Calculated properties

cubic tungstic oxide was studied in DFT (PBE), where its unit-cell edge length a equals 3.834 Å, its mass per unit volume equals 6.829 g cm⁻³, its average distance from each atom to its closest neighbor equals 1.917 Å and its smallest separation between any tungsten atom and another atom equals 1.917 Å. In experiments on it, a = 3.772 Å (powder). In experiments on WO3 (P21/c), the density is 7.16 g/cm³ (crystalline, approximate).
tetragonal HfTi2N2O (No. 107) (-1.5% equibiaxial strain in (001)) was studied in DFT-LDA, where its volume equals 9.7 A^3/atom.
tetragonal MnFe3 (No. 123) was studied in rSCAN, where its density of states N(E) averaged over approximately E_F ± 0.2 eV equals 1.046 states/eV per atom, its mean Fermi speed equals 3.119 10⁵ m/s, its spin polarisation of the electronic states near the Fermi level equals -34.32 % and its maximum site-projected spin moment equals 3.023 μB.
orthorhombic TiTaSiGe (No. 25) (-0.8% equibiaxial strain in (010)) was studied in DFT (PBE), where its computed band gap equals 0.00 eV.
Within DFT (PBE), hexagonal NaNbS2 (No. 194) (-0.75% equibiaxial strain in (0001)) (remark: without LO-TO splitting) is found to have a highest Γ-point phonon frequency of 411 cm⁻¹.
A free-standing 2D crystal of TaNbTe2Se2 was studied in r2SCAN meta-GGA, where its computed band gap equals 0.00 eV.
cinnabar-type mercuric telluride was studied in PET-OMAD-S (machine-learned potential) (remark: without LO-TO splitting), where its highest Γ-point phonon frequency equals 169 cm⁻¹. Experiment gives HgTe (zinc blende, F-43m) a highest zone-centre phonon of 116 cm⁻¹ (film, 1.5 K, resonant Raman scattering).
Within Tersoff (force field), monoclinic SiGe (No. 8) (+3.6% equibiaxial strain in (001)) is found to have a volume of 22.3 A^3/atom.
orthorhombic SnCSi2O8 (No. 44) was studied in DFT (PBEsol), where its mass per unit volume equals 4.399 g cm⁻³, its average distance from each atom to its closest neighbor equals 1.578 Å, its unit-cell edge length a equals 5.769 Å, its lattice parameter b equals 6.138 Å, its lattice constant c equals 6.714 Å and its mean distance d_avg of the 6 nearest atoms from the C site equals 2.019 Å.
Within DFT (PBEsol), tetragonal CdZnHg2Te4 (No. 111) (under uniaxial strain of +1% in the [001] direction) is found to have a unit-cell edge length a of 6.381 Å, a lattice constant c of 6.465 Å, a mass per unit volume of 6.871 g cm⁻³, an average distance from each atom to its closest neighbor of 2.716 Å, a shortest Cd–neighbor distance in the first coordination shell of 2.810 Å and a longest Cd bond length in the first coordination shell of 2.810 Å.
NaLiSb2Se4 (Pmm2) (+2% uniaxial strain along [001], other dimensions held) was studied in r2SCAN meta-GGA (remark: doubtful), where its electron effective mass m* equals 0.06 mₑ.
Within r2SCAN meta-GGA, Hf3Ti3N4 (R32) (at 4 GPa) is found to have a volume of 12.3 A^3/atom.